Formula & Symmetry & Case & Theory & Remark & ΔHf [eV/atom] & measured \\
\hline
ordered Sn0.75Si0.25C & P3m1 & - & SCAN & doubtful: it includes the strain energy of another functional's geometry & 0.84 & - \\
Ge4SSeTe2 & P21/m & - & rev-vdW-DF2 & - & -0.19 & - \\
W2MoS5Se & Cm & sheet, 1 layer & PBE+D3(BJ) & - & -0.81 & - \\
ordered GaSe0.875S0.125 & Cm & 2D slab, 1-layer slab & DFT (LDA) & doubtful: it includes the strain energy of another functional's geometry & -0.55 & - \\
Ge1 O7 Sc1 Si1 Y1 & P1 & - & DFT-r2SCAN & doubtful: it includes the strain energy of another functional's geometry & -3.17 & - \\
tetragonal barium peroxide & - & - & LAK & doubtful: it includes the strain energy of another functional's geometry & -2.18 & formation enthalpy = -634.3 kJ/mol (single crystal, 298 K) \\
C1 N4 Nb3 Ta2 & I4/mmm & - & DFT-PBE & doubtful: it includes the strain energy of another functional's geometry & -1.03 & - \\
ordered Hf0.25Zr0.75O2 & P1 & - & MACE-MPA-0+D3(BJ) (machine-learned potential) & - & -3.63 & - \\
Al2 In4 N8 Sc1 Y1 & Fmm2 & - & DFT-r2SCAN & - & -0.68 & - \\
ScGaN2 & R-3m & - & DFT-PBE & doubtful: it includes the strain energy of another functional's geometry & -0.95 & - \\
Bi3 Sb1 Se2 Te4 & Cm & - & PET-MAD-S 1.6 (machine-learned potential) & - & -0.29 & - \\
WMoTeSe3 & - & sheet & DFT-PBEsol & - & -0.51 & - \\
Br2 Cs1 K2 N2 O16 Rb1 & C222 & - & MACE-MPA-0 (machine-learned potential) & - & -0.52 & - \\
Al1 Ba1 Si1 & P-6m2 & - & PET-MAD-S 1.6 (machine-learned potential) & - & -0.48 & - \\
Sc2In3AlN6 & C2/m & - & PET-OMAD-S (machine-learned potential) & - & -0.76 & - \\
Ga3PAsSb & P3m1 & - & DFT-PBEsol & - & -0.23 & - \\
SrCaO2 & P-6m2 & - & PBE+D3(BJ) & doubtful: it includes the strain energy of another functional's geometry & -2.82 & - \\
ordered CsCl0.5Br0.5 & R-3m & - & DFT-PBE & - & -1.95 & - \\
Ge1 Hg1 Se2 & Pmn2_1 & - & PW91 & doubtful: it includes the strain energy of another functional's geometry & -0.11 & - \\
Au2 Bi1 In1 & P-6m2 & - & DFT-r2SCAN & - & -0.14 & - \\
Ba1 Cl3 Mg2 P3 Sr3 & Cm & - & SevenNet-0 (machine-learned potential) & - & -1.42 & - \\
Ga4 In4 S1 Se7 & Pm & - & PBE+D3(BJ) & - & -0.50 & - \\
sodium bismuthide (Na3Bi) & Fm-3m & - & DFT-r2SCAN & - & -0.49 & Na3Bi (hexagonal, P63/mmc): formation enthalpy = -45.5 kcal/mol (298 K) \\
TiNiGe & Pnma & - & PW91 & doubtful: it includes the strain energy of another functional's geometry & -0.66 & - \\
Ga3 In1 Se8 Tl4 & P-42m & - & PET-OMAD-S (machine-learned potential) & - & -0.52 & - \\
Zn4S3Se & Cm & - & DFT (LDA) & doubtful: it includes the strain energy of another functional's geometry & -0.74 & - \\
Mo1 Ta1 W1 & Fmm2 & - & DFT-PBEsol & - & -0.08 & - \\
ScGaAl2O6 & R3 & - & RPBE & doubtful: it includes the strain energy of another functional's geometry & -2.59 & - \\
TlIn2I3 & - & sheet & DFT-PBE & - & -0.61 & - \\
zinc-blende gallium(III) nitride & - & - & DFT-PBEsol & - & -0.62 & GaN (P63mc): formation enthalpy = -100 kJ/mol \\
Ga1 In1 P1 Sb1 & Pmc2_1 & - & PET-MAD-S 1.6+D3(BJ) (machine-learned potential) & - & -0.28 & - \\
CdZnSeTe & R3m & - & PBE+D4 & doubtful: it includes the strain energy of another functional's geometry & -0.41 & - \\